Calculated properties

Compound, Symmetry, Case, Method, Average volume per atom [Å^3/atom], lab value
trigonal O₆Tl₂W, "P321, no. 150", -, r2SCAN+rVV10, 13.1, -
triclinic GeHfO₆Zn₂, "P1̄, no. 2", -, DFT-r2SCAN, 11.7, -
orthorhombic FeGaIr, "Pnma, no. 62", -, r2SCAN+rVV10, 13.5, -
hexagonal CuMoN₄Zr₂, "P6₃/mmc, no. 194", -, DFT-r2SCAN, 12.5, -
monoclinic O₇Si₂Ti₂, "C2/c, no. 15", -, r2SCAN+U, 11.1, -
monoclinic Cu₃Ni₃Te, "C2/m, no. 12", -, DFT-r2SCAN, 14.0, -
triclinic Cu₂MoO₅, "P1̄, no. 2", -, r2SCAN+U, 12.2, -
trigonal Ag₁₅Ga₁₀P₁₃, "P3, no. 143", NSP calculation, r2SCAN+rVV10, 18.9, -
orthorhombic AuPdV, "Imm2, no. 44", -, DFT (LDA), 14.2, -
rhombohedral CrCuNi₂O₆, "R3̄m, no. 166", -, r2SCAN+U, 10.3, -
rhombohedral GeInSe, "R3̄m, no. 166", -, r2SCAN+rVV10, 27.3, -
monoclinic BCu₂Nb₂, "Pm, no. 6", -, DFT-r2SCAN, 12.9, -
monoclinic Bi₃Cu₃Si₂, "P2₁/c, no. 14", -, r2SCAN+rVV10, 21.1, -
trigonal Ag₃C₄Pt₃, "P3̄, no. 147", NSP calculation, DFT-r2SCAN, 12.1, -
monoclinic N₆P₃Ti, "C2, no. 5", -, r2SCAN+rVV10, 10.8, -
thortveitite-type scandium pyrosilicate, -, -, DFT-r2SCAN, 11.5, volume 11.47 Å³/atom (diffraction)
monoclinic Co₂GaS₆Ta, "P2₁/m, no. 11", -, r2SCAN+rVV10, 17.1, -
tetragonal Co₃Ga₄Mn, "I4/mmm, no. 139", -, DFT-r2SCAN, 12.3, -
orthorhombic Ag₅NOPSb, "Pmma, no. 51", -, r2SCAN+rVV10, 18.4, -
orthorhombic Ni₂O₉W₂, "Cmc2₁, no. 36", -, r2SCAN+U, 13.6, -
Tb2O3, C2/c, -, DFT-r2SCAN, 15.3, Tb2O3 (C2/m): volume 14.19 Å³/atom (diffraction)
orthorhombic AlBMnO₅, "Pnnm, no. 58", -, r2SCAN+U, 9.6, -
cubic CrY, "Pm3̄m, no. 221", -, DFT-r2SCAN, 24.3, -
tetragonal InPdTi₂, "I4/mmm, no. 139", -, DFT-PBEsol, 16.6, -